With r2SCAN, we obtain for cerium yttrium oxide (Ce₃Y₂O₉) (C2) (nonmagnetic calculation) a density of 6.21 g cm⁻³ and an E_coh of 7.00 eV atom⁻¹. Calculations on bismuth tin sulfide (Bi₂SnS₄) (R3̄m) with r2SCAN+rVV10 yield a formation energy of -0.42 eV atom⁻¹. Calculations on SrMgF4 (Cmcm) with r2SCAN yield an atomic volume of 13.5 Å^3/atom. When SrMgF4 (P21) is measured, the volume is 13.31 Å³/atom (298 K, diffraction). Calculations on PbLaSbO₆ (P312) with HSE06 yield a net magnetic moment μ of 0.00 μB/atom. Calculations on indium vanadium oxide (In₄V₂O₇) (P3̄m1) with r2SCAN+rVV10 yield an atomic volume of 16.9 Å^3/atom. Calculations on (SCl₂)(Br₂) (Pmmn) with the Bethe-Salpeter equation (on r2SCAN's bands) yield a S_1 exciton binding energy (BSE) of 0.520 eV, an energy offset ΔE of the lowest optically bright exciton from the lowest singlet state of 6 meV, a total oscillator strength of the first bright excitonic transition of 8.34 per nm³ and an oscillator strength f of the lowest-energy bright exciton, maximized over light polarization of 25.0 per nm³. Calculations on InAsTe3 (R3m) with r2SCAN+rVV10 yield an atomic volume of 29.7 Å^3/atom. With PBEsol, we obtain for hafnium niobium tin carbide (HfNb₄SnC₄) (R3̄m) a constant-volume pressure rise per kelvin at 300 K from DFT-PBEsol of 3.72 MPa/K. Calculations on aluminum nitride (AlN) with r2SCAN yield a density of 3.28 g cm⁻³, a ΔE vs. competing phases of -1634 meV per atom and an E_coh of 5.83 eV atom⁻¹. As measured, it has a density of 3.26 g/cm³ (point group 6mm) and a cohesive energy of 5.76 eV per atom (heats of formation). With r2SCAN, we obtain for CsCl-type MgAu an atomic volume of 17.5 Å^3/atom. When MgAu (Pm-3m) is measured, the volume is 17.31 Å³/atom (diffraction). With HSE06, we obtain for cesium calcium hydride (Cs₂CaH₄) (I4/mmm) a calculated band gap of 4.05 eV. With r2SCAN, we obtain for rubidium platinum phosphide (RbPtP) (P2₁3) an atomic volume of 23.6 Å^3/atom.